Calculated properties

With HSE12s+SOC, we obtain for CsAg2RhF6 in #148 (-0.8% uniaxial strain along [11-20]) a calculated smallest direct gap of 4.598 eV.
With HSE06, we obtain for Ge5SSe3Te in #160 (-1% biaxial strain in the (0001) plane) a calculated band gap of 0.36 eV.
Calculations on Ba4SbTe2Br in #139 with r2SCAN yield a hole mass (harmonic mean over directions) of 0.424 m_e.
Calculations on ZrTi2Ni3Si3 in #156 with LC-ωPBE yield a calculated band gap of 4.95 eV.
Calculations on TiSTe in #164 with r2SCAN yield a density of states within about 0.2 eV of the Fermi level of 0.448 states/eV per atom.
With r2SCAN+SOC, we obtain for BaCaZn2Ge2 in #164 a volume of 24.4 Å³/atom.
With SCAN+rVV10, we obtain for ZrSn3S4Se4 in P3m1 an energy of formation of -0.69 eV/atom.
Calculations on KRhSe2 in R3m (-1.5% biaxial strain in the (0001) plane) with HSE06 yield a calculated smallest direct gap of 2.057 eV, an energy relative to the unstrained cell of 4.648 meV/atom and a mean in-plane stress, positive in tension of -2.191 GPa.
With r2SCAN, we obtain for GaAl5P6 in #156 (remark: without LO-TO splitting) a top optical phonon of 487 cm-1.
Calculations on scheelite-type LuVO4 in I41/a with PET-OMat-S+D3(BJ) (machine-learned potential) yield a volume of 11.3 Å³/atom. Experiment gives LuVO4 (I41/amd) a volume of 12.80 Å³/atom (298 K, diffraction).
With PBEsol, we obtain for CdHgC4N4Se2S2 in #5 a mean electronic relative permittivity of 3.546 and a long-wavelength refractive index (mean over directions) of 1.883.
Calculations on Au2SnSb in R-3m (+1.5% biaxial strain in the (11-20) plane) with HSE12s yield a density of states within about 0.2 eV of the Fermi level of 0.388 states/eV per atom, a mean Fermi velocity of 10.99 10⁵ m/s, an energy relative to the unstrained cell of 1.986 meV/atom and a mean in-plane stress, positive in tension of 1.005 GPa.